At the r2SCAN level, InAl2NAsP in Pm shows a theoretical band gap Eg of 0.00 eV.
According to PBEsol+DMFT, Sc2NbB6 in P6/mmm (+5.4% shear strain between [11-20] and [1-100]) has a theoretical band gap Eg of 0.00 eV.
According to HSE06, BaSbAs in P21/m has a theoretical band gap Eg of 0.00 eV.
At the r2SCAN level, Ba3Sc2Cu2O5S2 in I4/mmm shows a theoretical band gap Eg of 2.03 eV. When it is measured, the band gap is 3.24 eV (powder, diffuse reflectance).
At the mBEEF level, Rh2Pd3 in R-3m (uniaxially strained by +1.6% along [1-100], zero transverse strain) shows a theoretical band gap Eg of 0.00 eV.
At the HISS level, Eu2H3Cl in P-3m1 (+2.4% biaxial strain in (0001), no Poisson relaxation) shows a theoretical band gap Eg of 2.01 eV.
At the HSE06+D3 level, nitronium nitrate (N2O5) (P = 0.5 GPa) shows a theoretical band gap Eg of 3.00 eV.
According to HSE06, NiPdSn2O8 in Imm2 (remark: doubtful) has a theoretical band gap Eg of 1.19 eV.